Calculated properties

compound, space group, case, method, remark, result, observed
4H-carborundum, -, -1.5% biaxial strain in the (10-10) plane, MN12-SX, -, computed band gap 3.22 eV, "unstrained SiC (4H, P63mc): band gap 3.26 eV (indirect)"
HfAu4Al3, P4/mmm, -, PET-OMat-S (machine-learned potential), -, shear modulus (Hill average) 21.27 GPa; Young's modulus (Hill average) 60.32 GPa; elastic constant C11 150.2 GPa; elastic constant C12 97.67 GPa; elastic constant C13 115.9 GPa; elastic constant C33 139.7 GPa, -
NiAg4Sn, C2/m, on the lattice of PdAg4Sn, DFT (r2SCAN), -, density of states within about 0.2 eV of the Fermi level 0.421 states/eV per atom, -
Ta3Nb3Mo2WMn3, Imm2, -, DFT (PBEsol), -, volume 15.2 Å³ per atom, -
molybdenum monophosphide, P-6m2, +4.5% shear strain between [0001] and [11-20], DFT (r2SCAN), -, "density of states within about 0.2 eV of the Fermi level 0.374 states/eV per atom; mean Fermi velocity 6.341 10⁵ m/s; Drude plasma energy (mean over directions) 5.479 eV; resistivity times mean free path, ρλ (mean over directions) 11.53 10⁻¹⁶ Ω m²; energy relative to the unstrained cell 15.68 meV/atom; shear stress 7.765 GPa", -
Sc2TiNb3Mo3Ga3, Cmm2, -, DFT (r2SCAN), -, density 7.428 g/cm³; mean distance to the nearest neighbour 2.757 Å; lattice constant a 4.709 Å; lattice constant b 14.10 Å; lattice constant c 6.152 Å; mean distance from Ti to its 14 nearest neighbours 3.001 Å, -
spinel zinc gallium oxide, -, -, DFT (PBEsol), without LO-TO splitting, top optical phonon 684 cm⁻¹, "highest zone-centre phonon 706 cm⁻¹ (powder, Raman)"
ordered Cs0.25Rb0.5Li0.25F, Imm2, -, DFT (r2SCAN), without LO-TO splitting, top optical phonon 384 cm⁻¹, -
RbNaMgO2, C2/c, -, B3LYP, -, computed smallest direct gap 4.514 eV, -
ScMoN3, Cmcm, -, DFT (PBEsol), -, density 5.125 g/cm³; mean distance to the nearest neighbour 1.920 Å; lattice constant a 3.308 Å; lattice constant b 12.50 Å; lattice constant c 5.733 Å; mean distance from the Sc site to its 5 nearest neighbours 2.258 Å, -
MgBeAsH, P3m1, -, hybrid DFT (HSE06), -, lowest optical phonon at the zone centre (negative if imaginary) 119.0 cm⁻¹, -
ordered LuScS2Br1.5Cl0.5, Fmm2, -, rVV10, -, bulk modulus 30 GPa, -